Computed values

A15 V3Au by PET-OMat-S (machine-learned potential) => cell volume per atom 14 Å3/atom [observed: V3Au (Pm-3m): volume = 15.57 Å³/atom (diffraction)]
YSc2In2N5 [No. 160], ordering with R3m symmetry, 12% of pairs unlike by PET-OMat-S (machine-learned potential) => cell volume per atom 13 Å3/atom
B11 TiAg by DFT-r2SCAN => cell volume per atom 17 Å3/atom [observed: TiAg (P4/mmm): volume = 17.17 Å³/atom (diffraction)]
Nb8AsP7 [C2], +1% uniaxial strain along [100] by MACE-MPA-0 (machine-learned potential) => cell volume per atom 16 Å3/atom